[r2SCAN+D3(BJ)] Hf2Ti2Se7Te (Pm): average interlayer spacing = 6.241 Å
[LDA] rhombohedral Sb: cell volume per atom = 30 Å3/atom [observed: volume 29.99 Å³/atom (78 K, diffraction)]
[r2SCAN+SOC] rhombohedral CaLaAsSe(11-20) surface (R3m), 8.6 Å film (remark: doubtful: it includes the strain energy of another functional's geometry): surface energy γ = 1.0 J/m2
[MACE-MPA-0 (machine-learned potential)] tetragonal Fe-Co-Ru-Ga compound Fe2CoRu5Ga8 (I4/mmm): maximum zone-centre vibrational frequency of the computational cell = 225.8 cm⁻¹, enthalpy of mixing ΔH_mix from the P4/mmm end members FeCo3Ga4 and FeRu3Ga4 = 0.852 meV/atom